Computed values

Q: What does PBE+D3(BJ) give for a neutral S self-interstitial (S_i) in sulphotsumoite (Bi3Te2S) (36-site supercell, all Δμ = 0 relative to the elemental phases) (remark: doubtful)?
A: The E_f is 0.92 eV.

Q: What does LDA give for substitutional Si on the Ga site (Si_Ga) in ordered In0.5Ga0.5S in No. 186 (+1.5% equibiaxial strain parallel to (0001), Si doping level 12.5%) (remark: doubtful)?
A: The net spin magnetic moment per cell is 0.251 μ_B and the largest local magnetic moment (spin contribution) is 0.019 μ_B.

Q: What does LDA give for the AlInAsSb (11-20) surface in No. 160 (5.8 Å thin film) (remark: doubtful: the cell's symmetry or starting geometry may have kept it from a lower structure)?
A: The work function φ is 4.43 eV.

Q: What does HSE06 give for the (010) surface of SnGeN2 in Ima2 (7.8 Å film)?
A: The theoretical bandgap energy is 1.97 eV.

Q: What does PBE give for a neutral missing Sn atom (v_Sn) (site 2 of 2) in Sn2Ge3SiN8 in No. 6 (28-site supercell, all Δμ = 0 relative to the elemental phases) (remark: doubtful)?
A: The E_f is 7.02 eV.

Q: What does PBEsol give for substitutional Cd on the Al site (Cd_Al) (site 3 of 4) in ordered In0.2Al0.8Sb in No. 8 (1/12 substitution)?
A: The cell parameter a is 7.657 Å, the b lattice parameter is 4.424 Å, the c-axis lattice parameter is 18.20 Å, the average bond length at the dopant site (4 nearest neighbors) is 2.769 Å and the per-atom volume change ΔV/V_0 is 0.585 %.

Q: What does PBE+D3(BJ) give for a sheet of TaPtAs2Br2 in Pm (2 layers) (remark: doubtful)?
A: The work function φ is 4.78 eV.

Task: estimate the HSE06@PBE result for the wolframite-type WMgO4 (001) surface in No. 13 (10.0 Å thin film).
Answer: theoretical bandgap energy 5.38 eV
Measurements on bulk WMgO4 (wolframite, monoclinic, P2/c) find a band gap of 4.06 eV.